Calculated properties

HfMoS5 (space group Pm) / DFT-PBEsol / DOS near EF (about ±0.2 eV): 0.415 states/eV per atom
L12 TiPd3 (space group Pm-3m) / DFT-PBE (remark: doubtful) / DOS near EF (about ±0.2 eV): 0.322 states/eV per atom
B2 RuAl (space group Pm-3m), +0.8% uniaxial strain along [001] / DFT-PBE / DOS near EF (about ±0.2 eV): 0.810 states/eV per atom / ⟨vF⟩: 5.469 10⁵ m/s / E(ε) − E(0): 0.619 meV/atom / uniaxial stress (+ tensile, − compressive): 1.794 GPa
Co3RhAl4 (space group Im-3m) / LAK / DOS near EF (about ±0.2 eV): 0.341 states/eV per atom
ScAg2Mg (space group Fm-3m), -3.6% biaxial strain in the (110) plane / PW91 / DOS near EF (about ±0.2 eV): 0.656 states/eV per atom / ⟨vF⟩: 5.061 10⁵ m/s
NaCl-type mercury(II) selenide / DFT (LDA) / DOS near EF (about ±0.2 eV): 0.482 states/eV per atom / ⟨vF⟩: 7.217 10⁵ m/s / polycrystalline shear modulus in the Voigt-Reuss-Hill approximation: 25.24 GPa / Hill-averaged Young's modulus: 68.60 GPa / elastic modulus C11: 123.6 GPa / elastic modulus C12: 59.74 GPa [experiment: HgSe (F-43m): shear modulus 14.8 GPa (isotropic average of measured elastic constants)]
InBSb2 (space group R3m) / PW91 / DOS near EF (about ±0.2 eV): 0.174 states/eV per atom / ⟨vF⟩: 4.195 10⁵ m/s
Ti2PtSe2Te4 (space group P3m1), -4.5% uniaxial strain along [11-20] / rev-vdW-DF2 / DOS near EF (about ±0.2 eV): 0.488 states/eV per atom / E(ε) − E(0): 10.21 meV/atom / uniaxial stress (+ tensile, − compressive): -2.611 GPa
ZrN (space group P63/mmc) / DFT-r2SCAN / DOS near EF (about ±0.2 eV): 0.264 states/eV per atom
ordered W0.25Mo0.75N (space group P-6m2), +3% uniaxial strain along [1-100] / DFT-PBE / DOS near EF (about ±0.2 eV): 0.374 states/eV per atom
Nb2S3Se, sheet, on the lattice of Mo2S3Se / DFT-PBE / DOS near EF (about ±0.2 eV): 0.841 states/eV per atom
TaNbCo6 (space group P-6m2), +2.4% uniaxial strain along [0001], other dimensions held / DFT-r2SCAN / DOS near EF (about ±0.2 eV): 0.858 states/eV per atom / E(ε) − E(0): 9.585 meV/atom / uniaxial stress (+ tensile, − compressive): 10.80 GPa
Hg (quicksilver) (space group P6/mmm) / PBE+D3 (remark: doubtful) / DOS near EF (about ±0.2 eV): 0.155 states/eV per atom
MoReSe4 (space group Cm), on the lattice of MoReS4 / optB88-vdW / DOS near EF (about ±0.2 eV): 0.376 states/eV per atom
PdNiGeSi (space group P4mm), +1.6% biaxial strain in the (100) plane / DFT-PBEsol / DOS near EF (about ±0.2 eV): 0.303 states/eV per atom / E(ε) − E(0): 1.832 meV/atom / average of the two in-plane principal stresses (tension taken as positive): 1.295 GPa
Mg6AuSb (space group Amm2), on the lattice of Mg6CuSb / DFT-PBEsol / DOS near EF (about ±0.2 eV): 0.328 states/eV per atom
BiSi3 (space group Im-3m), +2% biaxial strain in the (001) plane, other dimensions held / DFT-r2SCAN / DOS near EF (about ±0.2 eV): 0.540 states/eV per atom / E(ε) − E(0): 9.957 meV/atom / average of the two in-plane principal stresses (tension taken as positive): 3.724 GPa
C54 TiSi2 (space group Fddd), +1.2% uniaxial strain along [010] / PW91 (remark: doubtful: the average over energy may be far from the value at the Fermi level itself, and can even change the other way) / DOS near EF (about ±0.2 eV): 0.375 states/eV per atom
3R-CaSi2 (space group R-3m) / DFT-PBE / DOS near EF (about ±0.2 eV): 0.229 states/eV per atom / ⟨vF⟩: 4.037 10⁵ m/s / orientationally averaged unscreened plasma frequency: 2.294 eV / bare in-plane plasma frequency ωp,ab: 1.977 eV / Drude plasma energy ħω_p along the c axis: 2.823 eV / direction-averaged resistivity scaling figure of merit (ρ0λ): 44.02 10⁻¹⁶ Ω m²
Li3In (space group Fm-3m), +3% uniaxial strain along [110], other dimensions held / revPBE / DOS near EF (about ±0.2 eV): 0.408 states/eV per atom / ⟨vF⟩: 8.369 10⁵ m/s
W3Pd2Si4 (space group C2/m) / DFT-r2SCAN / DOS near EF (about ±0.2 eV): 0.550 states/eV per atom
AuCdSb (space group F-43m) / MS2 / DOS near EF (about ±0.2 eV): 0.266 states/eV per atom / ⟨vF⟩: 9.170 10⁵ m/s
cubic perovskite SrNbO3 (space group Pm-3m), -1% uniaxial strain along [110] / WC (remark: doubtful) / DOS near EF (about ±0.2 eV): 0.247 states/eV per atom
Se (elemental selenium) (space group Pm-3m) / DFT (LDA) / DOS near EF (about ±0.2 eV): 0.475 states/eV per atom / ⟨vF⟩: 16.38 10⁵ m/s